DFT results

Compound, Symmetry, System, Functional, Remark, Result, measured
TaTi3C2Ge2, Pmm2, -1.6% uniaxial strain along [001], r2SCAN, "doubtful: the average over energy may be far from the value at the Fermi level itself, and can even change the other way", electronic density of states near the Fermi level (within about 0.2 eV) 0.539 states/eV per atom, -
Sb4N6Se, "Pnnm, No. 58", -, HSE06, -, calculated band-gap energy 1.18 eV, -
Mg2TiCd, "P4/mmm, No. 123", -, SG4, -, electronic density of states near the Fermi level (within about 0.2 eV) 0.960 states/eV per atom; average Fermi velocity 3.059 10⁵ m/s; Voigt–Reuss–Hill shear modulus 28.25 GPa; Young's modulus (Voigt–Reuss–Hill average) 74.22 GPa; elastic constant C11 80.04 GPa; elastic constant C12 71.57 GPa, -
Bi5SbS4Te5, P3m1, "+2% biaxial strain in the (0001) plane, other dimensions held", rev-vdW-DF2, doubtful: the gap is so narrow that the bands may be crossed or inverted, calculated band-gap energy 0.14 eV, -
CsErCdSe3, "Cmcm, No. 63", -, PET-OMat-S (machine-learned potential), -, lowest zone-center optical phonon frequency (negative if imaginary) 29.57 cm⁻¹, -
NaBaTiBiO6, F-43m, -1% biaxial strain in the (001) plane, PBEsol, -, strain energy 3.045 meV atom⁻¹; average in-plane stress (tensile positive) -3.494 GPa, -
CoRuNi2, "Pmm2, No. 25", atomic ordering with P4mm symmetry, PET-OMat-S (machine-learned potential), -, volume per atom 11.6 Å³/atom, -
CsUF6, "R-3, No. 148", -, r2SCAN, -, volume per atom 18.9 Å³/atom, volume = 19.58 Å³/atom (diffraction)
FeCo2Pt3, Cm, -, r2SCAN, -, net magnetization 1.29 μB/atom, -
HgAsP, R3m, -, HSE06, doubtful: it includes the strain energy of another functional's geometry, formation energy per atom 0.06 eV/atom, -
perovskite-type YRh3B, "Pm-3m, No. 221", -, HSE06, -, calculated band-gap energy 0.00 eV, "band gap = 0 eV (a metal, no gap)"
TiO2, "Fd-3m, No. 227", -, HSE06, -, calculated density 1.848 g/cm3; mean distance to the closest neighbouring atom 1.800 angstrom; lattice parameter along the a axis 8.312 angstrom; avg. NN distance at the Ti site (4 neighbors) 1.800 angstrom, "TiO2 (rutile, P42/mnm): density = 4.3 g/cm³ (specific gravity)"